First-principles data

According to MACE-MPA-0+D3(BJ) (machine-learned potential), AgLiO [F-43m, cubic] (remark: without LO-TO splitting) has a highest optical phonon frequency at Γ of 272 1/cm.
According to DFT (r2SCAN), Ir6SiGe [I-42m, tetragonal] (uniaxially strained by +1.5% along [001]) has a lattice parameter a of 5.239 angstrom, a lattice parameter c of 8.201 angstrom, a ρ_calc of 18.50 g/cm³, a mean NN distance of 2.491 angstrom, a shortest Si–neighbor distance in the first coordination shell of 2.439 angstrom and a longest Si bond length in the first coordination shell of 2.620 angstrom.
According to PET-OMat-S (machine-learned potential), CoGaGe [F-43m] has a VRH shear modulus G of 37.35 GPa, an E_VRH of 100.9 GPa, a stiffness matrix element C11 of 155.9 GPa, a stiffness matrix element C12 of 91.36 GPa, a stiffness matrix element C44 of 41.16 GPa and a Hill-averaged Poisson ratio of 0.351.
At the HISS level, MoSbBi [I4/mmm, tetragonal] (+1% (001) biaxial strain) shows an electronic density of states near the Fermi level (within about 0.2 eV) of 0.430 states/eV per atom.
According to DFT (r2SCAN), Pb7SnTe8 [Fm-3m] has a lowest optical phonon frequency at Γ (imaginary shown as negative) of -25.63 1/cm.
At the GFN1-xTB (tight binding) level, laitakarite (Bi4Se3) [R-3m] (-1.5% uniaxial strain along [1-100]) shows a volume of 27.4 A^3/atom. Experiment gives unstrained Bi4Se3 (R-3m) a volume of 30.08 Å³/atom (diffraction).
According to HISS+SOC, 1T-silicon ditelluride (uniaxially strained by -2% along [11-20]) has a calculated band-gap energy of 0.00 eV.
According to HSE06+D3, RhClBr2 [C2/m, monoclinic] has a ρ_calc of 4.856 g/cm³, a mean NN distance of 2.405 angstrom, a lattice parameter a of 6.258 angstrom, a b lattice parameter of 10.62 angstrom, a lattice parameter c of 6.439 angstrom and a ∠(a, c) of the conventional cell of 107.6 °.